Zn substituting for Ga in GaN (Cmc21) (under -1.2% of biaxial strain in the (11-20) plane, 1 in 16) was studied in PBEsol (remark: doubtful), where its cell spin magnetic moment equals 0.170 μB and its maximum local spin moment equals 0.019 μB.

Within PBEsol, cubic Al1 Au1 Ga1(110) (F$\bar{4}$3m, No. 216) (4.3 Å slab) is found to have an electronic DOS in a window of about ±0.2 eV centered on the Fermi energy of 0.464 states/eV per atom.

Within LDA, a 2D sheet of hexagonal Se1 Te1 W1 (P6$_3$mc, No. 186) (number of layers: 2) is found to have a calculated E$_g$ (direct) of 0.824 eV.

Within r2SCAN+rVV10, a neutral Li interstitial (Li$_{\mathrm{i}}$) in 2H-SnS$_2$ (27 atoms/cell) is found to have a calculated largest spacing between adjacent energy levels near the Fermi level of 1.788 eV and a calculated E$_{gap}$ (HOMO-LUMO) of 0.000 eV. In experiments on undoped SnS2 (hexagonal, P-3m1), the band gap is 2.3 eV.

monoclinic Mo3 S8 W1 (Pm, No. 6) was studied in SCAN (remark: doubtful: it includes the strain energy of another functional's geometry), where its E$_{form}$ equals -0.75 eV atom⁻¹.

trigonal Bi1 I3 (P$\bar{3}$1m, No. 162) was studied in SCAN, where its calculated E$_g$ (direct) equals 2.314 eV. Experimentally, Bi1 I3 (R-3) has a smallest direct gap of 1.96 eV (single crystal, spectroscopic ellipsometry).

Within PBEsol, trigonal F6 Rb2 Zr1 (P$\bar{3}$m1, No. 164) is found to have an E$_{form}$ of -3.42 eV atom⁻¹.

Within WC, the (110) surface of NiCuAl2 (P4/mmm) (8.2 Å film) is found to have an electronic DOS in a window of about ±0.2 eV centered on the Fermi energy of 0.365 states/eV per atom.

trigonal C2 Ge1 Si3 (P3m1, No. 156) was studied in PBEsol, where its a-axis lattice constant equals 3.267 Å, its lattice constant c equals 8.893 Å, its density ρ equals 3.655 g cm⁻³, its ⟨d$_{NN}$⟩ equals 1.946 Å and its shortest interatomic distance equals 1.582 Å.

orthorhombic Al4 Hf1 O10 Zr1 (Amm2, No. 38) was studied in HSE06@PBE, where its calculated E$_g$ equals 6.85 eV.

Within PBE, tetragonal Al4 Pd1 Zn1(100) (I422, No. 97) (9.3 Å slab) is found to have a work function φ of 4.05 eV.

Within PET-OMat-S (machine-learned potential), a Fe-on-Ni substitution (Fe$_{\mathrm{Ni}}$) in triclinic Co3 Ni2 Si10 (P$\bar{1}$, No. 2) (site fraction 1/4) is found to have a substitutional energy of 0.35 eV.